With Stillinger-Weber (force field), we obtain for orthorhombic Cd5Hg2S6Se (#44) (+2% uniaxial strain along [100]) a strain energy per atom of 2.781 meV per atom and a σ (uniaxial, tension positive) of 1.750 GPa.
Calculations on trigonal Nb3W2Mo4 (#164) with MACE-MPA-0 (machine-learned potential) yield a mean atomic volume of 16.5 Å³ per atom.
Calculations on GaAsS4 (I-4) (on the lattice of InAsS4) with DFT (PBEsol) (remark: without LO-TO splitting) yield a top zone-centre optical mode of 389 cm⁻¹.
With B3LYP, we obtain for tetragonal InAl2NP2 (#119) a calculated Eg (direct) of 1.549 eV.
With DFT (PBEsol), we obtain for HfV3N4 (I4/mmm) a mean atomic volume of 9.3 Å³ per atom.
With DFT (PBEsol), we obtain for monoclinic Ti2WAl3 (#10) a calculated band gap Eg of 0.00 eV.
Calculations on tetragonal BaRh2GeAs (#107) with rev-vdW-DF2 yield a D(E) averaged from about 0.2 eV below to about 0.2 eV above EF of 0.458 states/eV per atom, a Voigt–Reuss–Hill shear modulus of 38.36 GPa, an isotropic Young's modulus in the Voigt–Reuss–Hill (VRH) scheme of 98.19 GPa, an elastic stiffness c11 of 144.7 GPa, an elastic stiffness c12 of 58.69 GPa and an elastic stiffness c13 of 52.96 GPa.
With PET-OMAD-S (machine-learned potential), we obtain for orthorhombic B4P2AsSb (#25) (at 15 GPa) an orientation-averaged phonon thermal conductivity at 300 K of 196.9 W/m·K and a directionally averaged lattice thermal conductivity at 300 K without isotope scattering of 223.1 W/m·K.
With HLE17, we obtain for CdMg4S4Se (I-4m2) a calculated band gap Eg of 3.53 eV.
With MACE-MPA-0 (machine-learned potential), we obtain for cubic Ca6HfSe2S6 (#225) a Voigt–Reuss–Hill shear modulus of 31.64 GPa, an isotropic Young's modulus in the Voigt–Reuss–Hill (VRH) scheme of 78.22 GPa, an elastic stiffness c11 of 103.6 GPa, an elastic stiffness c12 of 22.29 GPa, an elastic stiffness c44 of 26.75 GPa and a Γ-point frequency of the computational cell's topmost phonon branch of 286.7 cm⁻¹.
Calculations on tetragonal Li2InAlSe4 (#82) with r²SCAN+D3(BJ) yield a mean atomic volume of 24.2 Å³ per atom.
Calculations on CaTiF6 (Fm-3m) with WC yield a calculated Eg (direct) of 4.878 eV.
Experiment gives unstrained MgSO4 (Pnma) a volume of 11.39 Å³/atom (300 K, diffraction). Calculations on tetragonal MgSO4 (#82) (-0.5% uniaxial strain along [001]) with OFR2 yield a mean atomic volume of 16.0 Å³ per atom.
Calculations on MgAl2Se4 (I-4) with DFT-LDA yield a formation energy from the elements of -0.97 eV/atom.
Calculations on tetragonal ZrOTe (#129) with DFT (PBEsol) yield a calculated Eg (direct) of 0.717 eV.
Calculations on HfPtSn2S8 (C2/m) with DFT (PBEsol) (remark: without LO-TO splitting) yield a top zone-centre optical mode of 331 cm⁻¹.
Calculations on orthorhombic V2Ni3Pd (#25) with SevenNet-0 (machine-learned potential) yield a formation energy from the elements of -0.23 eV/atom.
Experiment gives GaN (F-43m) a band gap of 3.23 eV (β, 300 K, direct). Calculations on zinc-blende GaN (#216) with DFT-LDA yield a calculated band gap Eg of 1.95 eV.
Calculations on VTe2 (R3m) with r2SCAN meta-GGA yield a calculated band gap Eg of 0.00 eV.
Calculations on tetragonal Au2InAg2Sb (#115) with DFT (PBEsol) yield a D(E) averaged from about 0.2 eV below to about 0.2 eV above EF of 0.350 states/eV per atom, a Drude plasma energy ħω_p averaged over directions of 5.759 eV, an ωp (basal plane) of 5.998 eV, an intraband plasma energy for polarisation parallel to the c axis of 5.247 eV, a direction-averaged ρλ of 14.26 10⁻¹⁶ Ω m² and an in-plane ρ0 × λ (⊥ c) of 13.10 10⁻¹⁶ Ω m².
Calculations on MgHfAsP (P2/m) with DFT-LDA yield a formation energy from the elements of -0.87 eV/atom.
With DFT (PBEsol), we obtain for Hg7S4Te3 (R3m) (remark: without LO-TO splitting) a top zone-centre optical mode of 270 cm⁻¹.
With r2SCAN meta-GGA, we obtain for tetragonal SrAcInO4 (#107) (remark: without LO-TO splitting) a top zone-centre optical mode of 687 cm⁻¹.
With r²SCAN+D3(BJ)-ATM, we obtain for rhombohedral Al7NAs6 (#146) a formation energy from the elements of -0.66 eV/atom.
Calculations on tetragonal LaNiAl3 (#107) with optB88-vdW yield a formation energy from the elements of -0.61 eV/atom.
With AM05, we obtain for hexagonal MnIn (#191) a mean atomic volume of 18.9 Å³ per atom.
With r²SCAN+rVV10, we obtain for rhombohedral VS2 (#166) (-1.6% biaxial strain in the (0001) plane) a D(E) averaged from about 0.2 eV below to about 0.2 eV above EF of 0.673 states/eV per atom and an average Fermi velocity of 3.344 10⁵ m/s.
Calculations on monoclinic HfSe2IBr (#5) with HSE06+D3(BJ) yield a calculated band gap Eg of 1.93 eV.
Calculations on tetragonal Ti4GeSi (#97) with PET-OMat-S (machine-learned potential) yield a lowest zone-centre optic mode frequency (negative when imaginary) of 134.0 cm⁻¹.
Calculations on monoclinic Ga2Ge2O7 (#12) with SevenNet-l3i5 (machine-learned potential) yield a bulk modulus K of 141 GPa.
Calculations on orthorhombic Cd3Cu (#25) (on the lattice of Ag3Cu) with r²SCAN+D4 yield a D(E) averaged from about 0.2 eV below to about 0.2 eV above EF of 0.215 states/eV per atom.
With DFT (PBEsol), we obtain for MgZn6Se5Te2 (R3m) a mean atomic volume of 24.5 Å³ per atom.